DFT results

Formula & Space group & Method & Result & measured \\
\hline
zircon-type LuVO$_4$ & - & LAK & lattice parameter a 7.061 angstrom; c-axis lattice parameter 6.263 angstrom & a = 7.025, c = 6.235 Å (powder) \\
BaLa$_2$In$_2$Se$_7$ & Pbam & AM05 & lattice parameter a 12.076 angstrom; unit-cell parameter b 12.852 angstrom; c-axis lattice parameter 4.189 angstrom & - \\